DFT results

B$_2$NAs (No. 115), +1% isotropic strain within the (100) plane by DFT-PBEsol => bulk modulus 193 GPa
cadmium telluride by DFT-PBEsol => bulk modulus 42 GPa [expt.: bulk modulus 42 GPa (zincblende)]
niobium metal, under an applied pressure of 6 GPa by DFT-PBEsol => bulk modulus 202 GPa [expt.: Nb (bcc, Im-3m) at ambient pressure: bulk modulus 170 GPa]
fcc rhenium by DFT (LDA) => bulk modulus 409 GPa [expt.: Re (hcp, P63/mmc): bulk modulus 372 GPa]
MoB2 (P6/mmm), on the lattice of VB2 by PET-MAD-S 1.6 (machine-learned potential) => bulk modulus 457 GPa [expt.: MoB2 (P6/mmm): bulk modulus 317 GPa (powder, synchrotron XRD in a diamond anvil cell to 32.1 GPa)]
ZnMgSe$_2$ (No. 156) by revPBE => bulk modulus 45 GPa
Hf3CN2 (P-3m1) by PET-MAD-S 1.6 (machine-learned potential) => bulk modulus 218 GPa
half-Heusler AlLiGe by PET-OMAD-S (machine-learned potential) => bulk modulus 59 GPa
B2 WMo (Pm-3m) by DFT-PBE => bulk modulus 282 GPa
GaBP$_2$ (No. 156) by DFT-PBEsol => bulk modulus 111 GPa
ZnSr$_2$P$_2$ (No. 139) by PET-MAD-S 1.6 (machine-learned potential) => bulk modulus 39 GPa
KNaI2 (P4/mmm) by DFT-PBEsol => bulk modulus 14 GPa
Li$_3$KI$_4$ (No. 221) by DFT-PBE => bulk modulus 16 GPa
GeSi3 (P-4m2), +1.2% biaxial strain in the (110) plane by DFT-PBEsol => bulk modulus 82 GPa
B3 beryllium sulphide, +0.5% strain applied along the [110] axis by DFT-PBEsol => bulk modulus 97 GPa [expt.: unstrained BeS (F-43m): bulk modulus 105 GPa]
PbCa (No. 123) by PET-OMAD-S (machine-learned potential) => bulk modulus 31 GPa